YScTi4Co2 (Pm, no. 6), at 2.5 GPa by DFT-PBEsol -> electronic density of states near the Fermi level (within about 0.2 eV) 1.243 states/eV per atom
Tl2PdF3Cl (Amm2) by DFT-r2SCAN -> electron effective mass m* 1.11 mₑ
C5H4N2O3Se2 (P-1, no. 2) by r²SCAN+D3(BJ) -> computed direct gap Eg,dir 2.511 eV
Hf2IrRhCo2Ga2 (P-4m2) by DFT-r2SCAN (remark: doubtful: two programs disagree under PBEsol) -> n at 589 nm 4.429, k (193 nm) 2.610
Co2FeAl (Fm-3m), +2.4% biaxial strain in the (110) plane by DFT-r2SCAN -> electronic density of states near the Fermi level (within about 0.2 eV) 0.370 states/eV per atom, mean carrier speed at the Fermi energy 4.913 10⁵ m/s, degree of spin polarisation around EF 1.21 %, highest spin moment of any atom 2.976 μ_B, orbital magnetic moment of the most magnetic element 0.038 μ_B, strain energy 16.88 meV per atom [expt.: CoFe0.5Al0.5 (Pm-3m): ordered moment 2.68 μB (film, 10 nm, for Fe, 300 K, XMCD sum rules)]
In4NAs3 (P3m1, no. 156) by r²SCAN+SOC -> atomic volume 25.0 Å^3/atom
monoclinic Ba2BiTaO6, -1.5% uniaxial strain along [010] by PBE0 -> computed direct gap Eg,dir 4.199 eV [expt.: Ba2BiTaO6 (R-3): band gap 3.2 eV (film, 40 nm, optical absorption)]
Hf2ZrSnO8 (I-42m, no. 121) by DFT-PBEsol -> ΔEf -3.12 eV/atom